Simulation summary

MgPb3Sn2S6 (space group C2/m, monoclinic), at 4 GPa by PBEsol → volume 22.4 Å³ per atom
CdHg2MgTe4 (space group I-4) by HSE06 → volume 34.9 Å³ per atom
Sc2ZrZn (space group P4/mmm) by PBEsol → volume 20.3 Å³ per atom
Ag2PbSiS2Se2 (space group C2, monoclinic) by LDA → volume 22.1 Å³ per atom
AlAsO4 (space group Cmmm, orthorhombic) by r2SCAN → volume 8.9 Å³ per atom [expt.: AlAsO4 (P3121): volume = 13.63 Å³/atom (293 K, diffraction)]
ordered Hg0.25Zn0.75S0.75Se0.25 (space group R3m, rhombohedral) by PBEsol+D3(BJ) → volume 20.9 Å³ per atom
Zr4CN2 (space group I-4m2, tetragonal) by HSE06 → volume 14.0 Å³ per atom
Ti2TaWC4 (space group P2/m, monoclinic) by optB88-vdW → volume 10.5 Å³ per atom